DFT (r2SCAN) run on NiCuSb₂ (nickel copper antimonide) [P3̄m1, trigonal] finished: volume per atom = 18.3 Å3/atom [measured: volume = 18.26 Å³/atom (diffraction)]